Calculated properties

At the rVV10 level, trigonal lithium hexafluorozirconate shows a calculated band gap E_g of 6.63 eV.

At the HSE06 level, Cs2HgSn3S8 in P212121 (on the r2SCAN+rVV10 structure) shows a calculated band gap E_g of 2.62 eV. Experiment gives Cs2HgSn3S8 (P212121) a band gap of 2.72 eV (orthorhombic).

According to r2SCANh, K3NaSn3Se8 in #125 has a calculated band gap E_g of 2.50 eV. In experiments on K3NaSn3Se8 (tetragonal), the band gap is 2.2 eV.

At the LAK level, CsAg5Te3 in P42/mnm (on the r2SCAN+rVV10 structure) shows a calculated band gap E_g of 0.33 eV.

At the revPBE+D3 level, chalcopyrite ZnGeAs2 in I-42d shows a calculated band gap E_g of 0.35 eV. In the lab, ZnGeAs2 (I-42d) shows a band gap of 1.15 eV (chalcopyrite, at Γ).

At the r2SCAN0 level, tetraindium tritelluride in #58 (geometry optimized at the r²SCAN+rVV10 level) shows a calculated band gap E_g of 1.18 eV. In the lab, it shows a band gap of 0.48 eV (In4Se3 type, orthorhombic, direct).

At the r2SCAN with spin-orbit coupling level, BaSnS2 in #14 (geometry optimized at the r²SCAN+rVV10 level) shows a calculated band gap E_g of 2.03 eV. When it is measured, the band gap is 2.4 eV (monoclinic).

At the G0W0@r2SCAN level, orthorhombic copper germanate (cell and atomic positions from r²SCAN+U+rVV10) (remark: by VASP) shows a calculated band gap E_g of 3.51 eV. Measurements on it find a band gap of 3.5 eV (orthorhombic chain germanate, optical absorption).